First-principles data

Task: estimate the GLLB-SC result for Cd₃SSeTe(100) [Imm2, orthorhombic] (slab thickness = 4.4 Å).
Answer: calculated Eg^dir 2.937 eV

Task: estimate the HISS result for ordered Mg₀.₂Hg₀.₈Te(010) [R3m, rhombohedral] (slab thickness = 4.6 Å).
Answer: calculated Eg^dir 2.431 eV

Q: What does DFT-HSE06 give for SrRuPF(100) [P4/nmm, tetragonal] (slab thickness = 4.0 Å)?
A: The calculated Eg^dir is 0.581 eV.

Q: What does HLE17 give for KTlCl₄(001) [I4₁/a, tetragonal] (slab thickness = 11.3 Å)?
A: The calculated Eg^dir is 3.053 eV.

Q: What does HSEsol give for NaLiBe₂P₂(112̄0) [P3̄m1, trigonal] (slab thickness = 9.1 Å)?
A: The calculated Eg^dir is 2.017 eV.

Q: What does HISS give for the (110) surface of Rb2KRhF6 [Fm-3m] (12.6 Å film)?
A: The calculated Eg^dir is 5.640 eV.

Q: What does DFT-HSE06 give for KInO₂(112̄0) [P6₃/mmc, hexagonal] (slab thickness = 8.3 Å)?
A: The calculated Eg^dir is 3.211 eV.

Q: What does DFT-HSE06 give for a (100)-cut slab of MgBiS₂Br (roughly 13 angstroms thick, using the ordered phase's crystallographic axes, outermost bismuth atoms replaced by lanthanum)?
A: The calculated Eg^dir is 2.252 eV.

Task: estimate the TASK result for Ag₂CdSiSeTe₃(010) [Cm, monoclinic] (slab thickness = 4.4 Å).
Answer: calculated Eg^dir 2.686 eV

Task: estimate the DFT-HSE06 result for the (100) surface of Ag2ClBr [Fmm2] (5.6 Å film).
Answer: calculated Eg^dir 3.235 eV

Task: estimate the HISS result for CeH₂P₂O₆ [P3̄m1, trigonal].
Answer: calculated Eg^dir 4.027 eV

Q: What does HISS give for the (100) surface of Rb2TiCl4Br2 [I4/mmm] (10.7 Å film)?
A: The calculated Eg^dir is 3.723 eV.

Task: estimate the DFT-PBEsol result for Rb₂CaCl₂I₂ [I4/mmm, tetragonal].
Answer: calculated Eg^dir 4.104 eV

Task: estimate the DFT-PBEsol result for RbPbTlBr₆(112̄0) [P312, trigonal] (slab thickness = 3.8 Å).
Answer: calculated Eg^dir 1.975 eV

Task: estimate the HSEsol result for ordered Hg₀.₄Zn₀.₆Te [Cm, monoclinic].
Answer: calculated Eg^dir 1.001 eV

Task: estimate the HISS result for β-potassium borohydride(100) (slab thickness = 11.6 Å).
Answer: calculated Eg^dir 7.057 eV

Q: What does HSE12 give for Sr₂Bi₂O₂Se₃(010) [C2/m, monoclinic] (slab thickness = 4.1 Å)?
A: The calculated Eg^dir is 3.362 eV.

Q: What does DFT-HSE06 give for Ca₂CrN₃(100) [P1̄, triclinic] (slab thickness = 4.7 Å)?
A: The calculated Eg^dir is 1.934 eV.

Q: What does DFT-HSE06 give for a (112̄0) slab of RbHS (rubidium hydrosulfide) [R3m, rhombohedral] (slab thickness = 15.5 Å)?
A: The calculated Eg^dir is 3.929 eV.

Task: estimate the DFT-HSE06 result for ilmenite-type zinc metagermanate(101̄1) (slab thickness = 8.2 Å).
Answer: calculated Eg^dir 3.586 eV

Q: What does HSE12 give for HfO₂ (hafnium oxide) [Pmn2₁, orthorhombic]?
A: The calculated Eg^dir is 6.284 eV.
Experiment gives HfO2 (monoclinic, P21/c) a smallest direct gap of 5.61 eV (powder, 300 K, diffuse reflectance).

Q: What does HISS+SOC give for BaBiS₂F(100) [P4/nmm, tetragonal] (slab thickness = 6.3 Å)?
A: The calculated Eg^dir is 0.742 eV.

Q: What does DFT-r2SCAN give for Ag₂H₂F₅(100) [Immm, orthorhombic] (slab thickness = 7.1 Å)?
A: The calculated Eg^dir is 0.580 eV.

Q: What does DFT-HSE06 give for the (100) surface of Ba2Bi2S5 [C2/m] (11.8 Å film)?
A: The calculated Eg^dir is 1.853 eV.

Task: estimate the MVS result for MgSn₃O₄ [C2/m, monoclinic].
Answer: calculated Eg^dir 1.209 eV

Q: What does DFT-HSE06 give for Ga₂Al₂N₃P(112̄0) [R3m, rhombohedral] (slab thickness = 4.9 Å)?
A: The calculated Eg^dir is 1.867 eV.

Task: estimate the HSE12 result for Cd₃ZnSTe₃(112̄0) [R3m, rhombohedral] (slab thickness = 8.8 Å).
Answer: calculated Eg^dir 2.539 eV

Q: What does DFT-HSE06 give for LuSeO₃Cl(010) [Pnma, orthorhombic] (slab thickness = 10.2 Å)?
A: The calculated Eg^dir is 5.950 eV.

Task: estimate the DFT-HSE06 result for K₂LiGaAs₂ [Cmce, orthorhombic].
Answer: calculated Eg^dir 1.531 eV

Task: estimate the DFT-HSE06 result for CsCaSbCl₆ [P312, trigonal].
Answer: calculated Eg^dir 4.446 eV

Task: estimate the r2SCAN+D3(BJ) result for In₂Ga₂BAs₅(112̄0) [R3m, rhombohedral] (slab thickness = 6.0 Å).
Answer: calculated Eg^dir 0.424 eV

Q: What does DFT-HSE06 give for RaAg₂SiSe₄ [I222, orthorhombic]?
A: The calculated Eg^dir is 1.769 eV.